ordered AgSn₁.₅Si₀.₅As₃ (space group No. 1) was studied in r2SCAN, where its lattice constant a equals 7.266 Å, its lattice parameter b equals 7.288 Å, its lattice constant c equals 7.288 Å, its mass density equals 5.524 g cm⁻³ and its average nearest-neighbor distance equals 2.492 Å.
Within HSE06, Sb2S3 (space group R-3c) is found to have a lattice constant a of 7.648 Å, a lattice constant c of 17.39 Å, a mass density of 3.842 g cm⁻³, an average nearest-neighbor distance of 2.522 Å, a minimum first-shell distance around Sb of 2.522 Å and a distance from Sb to its farthest first-shell neighbor of 3.173 Å. Measurements on Sb2S3 (stibnite, Pnma) find a density of 4.63 g/cm³ (specific gravity of mineral).
Within r2SCAN, InIrO₆Sr₂ (space group No. 12) ((001) biaxial strain, ε = -0.75%) is found to have a lattice constant a of 9.774 Å, a lattice parameter b of 5.625 Å, a lattice constant c of 5.813 Å, a mass density of 7.318 g cm⁻³, an average nearest-neighbor distance of 2.094 Å and a minimum first-shell distance around In of 2.133 Å.
Ga₅La₃O₁₄Sn (space group No. 150) was studied in HSE06, where its lattice constant a equals 8.281 Å, its lattice constant c equals 5.163 Å, its mass density equals 6.000 g cm⁻³, its average nearest-neighbor distance equals 1.925 Å, its minimum first-shell distance around Ga equals 1.804 Å and its distance from Ga to its farthest first-shell neighbor equals 1.868 Å. As measured, it has a = 8.251, c = 5.146 Å (diffraction).
Within r2SCAN, Cd₅MgTe₇Zn (space group No. 160) (-2% [112̄0] uniaxial strain) is found to have a lattice constant a of 4.588 Å, a lattice constant c of 79.08 Å, a mass density of 5.419 g cm⁻³, an average nearest-neighbor distance of 2.780 Å, a minimum first-shell distance around Te of 2.649 Å and a distance from Te to its farthest first-shell neighbor of 2.837 Å.
Tl2Ga2S3Se (space group R3m) was studied in r2SCAN+D3(BJ), where its lattice constant a equals 3.816 Å, its lattice constant c equals 48.10 Å, its mass density equals 5.939 g cm⁻³ and its average nearest-neighbor distance equals 2.495 Å.
AgPdSc₂ (space group No. 225) was studied in r2SCAN, where its lattice constant a equals 6.712 Å, its mass density equals 6.682 g cm⁻³ and its average nearest-neighbor distance equals 2.906 Å.
Mg3Zn3S4Se2 (space group P3m1) was studied in HSE06, where its lattice constant a equals 3.985 Å, its lattice constant c equals 19.54 Å, its mass density equals 3.432 g cm⁻³, its average nearest-neighbor distance equals 2.405 Å, its minimum first-shell distance around S equals 2.346 Å and its distance from S to its farthest first-shell neighbor equals 2.458 Å.